With HISS+SOC, we obtain for the (11$\bar{2}$0) surface of ScAgTe$_2$ (P$\bar{3}$m1) (d$_{slab}$ = 10.4 Å) a calculated E$_g$^dir of 1.616 eV. With HISS, we obtain for the (11$\bar{2}$0) surface of BaCuBi (P$\bar{6}$m2) (d$_{slab}$ = 11.6 Å) a calculated E$_g$^dir of 0.646 eV. Calculations on CsScS$_2$ (R3m) with HSE06 hybrid DFT yield a calculated E$_g$^dir of 3.339 eV. Calculations on a (001) slab of Ba$_2$CoN$_2$ (thickness t ≈ 13 Å (ordered-cell indices), C substitution at the outermost N sites) with DFT-LDA (remark: doubtful: the gap is so narrow that the bands may be crossed or inverted) yield a calculated E$_g$^dir of 0.304 eV. Calculations on the (001) surface of ordered Si$_{0.5}$Sn$_{0.5}$ (P4$_3$22) (H-terminated 5.9 Å slab) with GW (G0W0@r²SCAN) yield a calculated E$_g$^dir of 3.172 eV. With DFT-LDA, we obtain for CuIrS$_2$ (C2/m) a calculated E$_g$^dir of 0.654 eV. With r²SCAN+D3(BJ)-ATM, we obtain for the (100) surface of Ga$_4$Al$_2$AsSb$_5$ (C2) (d$_{slab}$ = 12.8 Å) a calculated E$_g$^dir of 0.877 eV. Calculations on the (010) surface of Bi$_2$AsS$_2$ (C2/m) (d$_{slab}$ = 4.0 Å) with DFT-LDA yield a calculated E$_g$^dir of 1.041 eV. With HSEsol, we obtain for a two-dimensional (2D) nanosheet of ordered HfS$_{0.2}$Se$_{1.8}$ (Cm) (2-layer) a calculated E$_g$^dir of 1.312 eV. With HSE06 hybrid DFT, we obtain for RbAlO$_2$ (I$\bar{4}$2d) a calculated E$_g$^dir of 5.596 eV. Calculations on the (11$\bar{2}$0) surface of GaAl$_3$As$_3$Sb (P3m1) (d$_{slab}$ = 10.2 Å) with DFT (PBEsol) yield a calculated E$_g$^dir of 1.184 eV. Calculations on Pb$_4$GeSe$_5$ (I4) with HSE06 hybrid DFT yield a calculated E$_g$^dir of 0.991 eV. When Pb4GeSe5 (alloy, Fm-3m) is measured, the band gap is 0.35 eV (300 K).